{"compound": "monoclinic Rb2TcI6", "space_group": "P21/c", "method": "r²SCAN+rVV10", "maximum altermagnetic splitting ΔE_max [eV]": 0.07, "average AM spin splitting [eV]": 0.006, "E(lowest non-altermagnetic order) − E(lowest altermagnetic order) [meV per magnetic atom]": 0.1}
{"compound": "rhombohedral tungsten trifluoride (WF3)", "space_group": "R-3c", "method": "HSE06", "maximum atomic magnetic moment μ_max [Bohr magnetons]": 1.46, "net magnetization [T]": 0.00, "energy gain of the FM state over the most stable alternative spin configuration [meV per magnetic atom]": -71}
{"compound": "rhombohedral NaHg4As3", "space_group": "R-3m", "method": "r2SCAN", "incompressibility [GPa]": 41}
{"compound": "NaMnF4", "space_group": "C2/m", "method": "r²SCAN+rVV10", "formation energy from the elements [eV/atom]": -2.96}
{"compound": "monoclinic TlInTeSe", "space_group": "Cm", "method": "rev-vdW-DF2", "cell volume per atom [Å3/atom]": 33.7}
{"compound": "trigonal BaInGaH2", "space_group": "P3m1", "method": "r2SCAN", "magnetization M [Bohr magnetons per atom]": 0.00}
{"compound": "trigonal lithium gallium hydride (LiGaH4)", "space_group": "P3121", "method": "r2SCAN", "magnetization M [Bohr magnetons per atom]": 0.00}
{"compound": "rhombohedral sodium niobate (NaNbO3)", "space_group": "R3c", "method": "PBE", "magnetization M [Bohr magnetons per atom]": 0.00}
{"compound": "monoclinic Li14Si3O13", "space_group": "C2/c", "method": "r2SCAN", "magnetization M [Bohr magnetons per atom]": 0.00}
{"compound": "V3As2O9", "space_group": "P4bm", "method": "r²SCAN+U+rVV10", "cell volume per atom [Å3/atom]": 12.2}
{"compound": "KClO4", "space_group": "P21/m", "observed": "KClO4 (orthorhombic, Pnma): density = 2.524 g/cm³ (284 K, printed as specific gravity)", "method": "r2SCAN", "density [g cm⁻³]": 2.53, "E_hull (compound itself excluded from the hull) [meV atom⁻¹]": 39, "cohesive energy (E_coh) [eV/atom]": 2.98}
{"compound": "hexagonal Hf3B4C", "space_group": "P63/mmc", "method": "r2SCAN", "shear modulus G [GPa]": 230.3, "Young's modulus E [GPa]": 529}
{"compound": "tetragonal ordered GdCu2Ge0.6Si1.4", "space_group": "I4mm", "method": "r²SCAN+rVV10", "remark": "the magnetic order is undecided", "maximum atomic magnetic moment μ_max [Bohr magnetons]": 7.07, "net magnetization [T]": 1.03, "absolute DOS spin polarization at EF [%]": 1, "energy gain of the FM state over the most stable alternative spin configuration [meV per magnetic atom]": 1}
{"compound": "tetragonal Na2PbP4O12", "space_group": "P4/nbm", "method": "r2SCAN", "density [g cm⁻³]": 3.85, "E_hull (compound itself excluded from the hull) [meV atom⁻¹]": 1, "cohesive energy (E_coh) [eV/atom]": 5.07}
{"compound": "monoclinic Cs2Li3CrTe4", "space_group": "P21/m", "method": "r2SCAN", "formation energy from the elements [eV/atom]": -1.01}
{"compound": "grattarolaite (Fe3O3(PO4))", "observed": "volume = 11.54 Å³/atom (diffraction)", "method": "r²SCAN+U", "cell volume per atom [Å3/atom]": 11.6}
{"compound": "rhombohedral La2NiReO6", "space_group": "R-3", "method": "r²SCAN+U+rVV10", "density [g cm⁻³]": 8.31}
{"compound": "cubic CeRh6Sb", "space_group": "Fm-3m", "method": "PBE", "density [g cm⁻³]": 11.39, "E_hull (compound itself excluded from the hull) [meV atom⁻¹]": 6, "cohesive energy (E_coh) [eV/atom]": 5.60, "electronic density of states at the Fermi level N(EF) [per eV per atom]": 0.62}
{"compound": "hexagonal Ti5SnS4", "space_group": "P-6m2", "method": "PBE", "incompressibility [GPa]": 127}
{"compound": "hexagonal sodium phosphide", "space_group": "P63/mmc", "method": "PBE", "magnetization M [Bohr magnetons per atom]": 0.00}
{"compound": "tetragonal Ce3PaSc2", "space_group": "I41/amd", "system": "NM calculation", "method": "r2SCAN", "cell volume per atom [Å3/atom]": 25.6}
{"compound": "α-cesium monoantimonide", "space_group": "P212121", "observed": "band gap = 0.8 eV", "method": "PBE", "calculated smallest direct band-gap energy Eg,dir [eV]": 0.56}
{"compound": "rhombohedral Tl4Cd3F12", "space_group": "R-3m", "method": "r2SCAN", "cell volume per atom [Å3/atom]": 18.0}
{"compound": "monoclinic Li3Mn2BeP3", "space_group": "Cm", "method": "r2SCAN", "formation energy from the elements [eV/atom]": -0.68}